Calculated properties

Mn2As (P4/nmm)
functional: r2SCAN
ρ: 6.52 g/cm3
formation energy ΔEcp relative to the most competing phases: -3 meV atom⁻¹
atomization energy per atom: 3.47 eV atom⁻¹
total DOS at the Fermi energy: 0.42 per eV per atom

CdAlGe3Si3AsS(11-23) slab (R3m)
functional: r2SCAN
γ_surf: 1.0 J/m^2

Ag2Ni3Mn3FePd(PO4)6 (C2)
functional: r²SCAN+U
net spin moment: 0.0 Bohr magnetons per atom

NdZn2Al2 (I4/mmm)
functional: anisotropic Eliashberg theory in r²SCAN
superconducting transition temperature from anisotropic Eliashberg theory with the r2SCAN functional: 0.0 K

δ-niobium dihydride
functional: r2SCAN
average volume per atom: 8 Å3/atom
expt.: volume = 7.92 Å³/atom (diffraction)

LaMgSb2 (Pbcm)
functional: optB86b-vdW
net spin moment: 0.0 Bohr magnetons per atom

HgBe4Te4Se (R3m), temperature: 300
functional: r2SCAN
r2SCAN-BTE phonon thermal conductivity at 300 K, maximised over all directions: 8.12 W/m-K
Tr(κL)/3 of the isotopically pure material at 300 K (BTE, r2SCAN functional): 6.48 W/m-K
fractional four-phonon contribution to the inverse lifetime of heat-carrying phonons at 300 K from Boltzmann transport theory at the r2SCAN level: 15.6 %
phonon mean free path at which the normalized cumulative κL reaches 0.5 (BTE with r2SCAN, T = 300 K): 30.3 nm
phononic thermal conductivity κph parallel to the crystallographic a axis at 300 K from the BTE at the r2SCAN level: 8.12 W/m-K
κL along b at 300 K (r2SCAN, phonon BTE): 8.12 W/m-K

Mg4NiO5 (I4/mmm)
functional: r²SCAN+U
ρ: 4.23 g/cm3
formation energy ΔEcp relative to the most competing phases: 5 meV atom⁻¹

RuSi2Se2 (P2_1/c)
functional: r²SCAN+rVV10
ρ: 5.83 g/cm3
formation energy ΔEcp relative to the most competing phases: 286 meV atom⁻¹
atomization energy per atom: 4.63 eV atom⁻¹

La8LuSc5Al2O24 (P-1)
functional: r2SCAN
min. optical phonon freq. (Γ point): 68 cm⁻¹
maximum zone-center phonon frequency with LO-TO splitting: 702 cm⁻¹
mean wavenumber of the polar vibrational modes: 170 cm⁻¹

HfTiC2 (R-3m)
functional: the bands' velocities (r²SCAN, with PBEsol's spin-orbit correction)
unscreened plasma frequency ωp from the r²SCAN functional: 3.62 eV

Ca122(01-12) slab (P-3m1)
functional: r2SCAN
E_vac − EF: 3.0 eV
expt.: CaFe2As2 (122-type iron arsenide, I4/mmm): work function = 2.7 eV ((001) face, photoemission spectroscopy)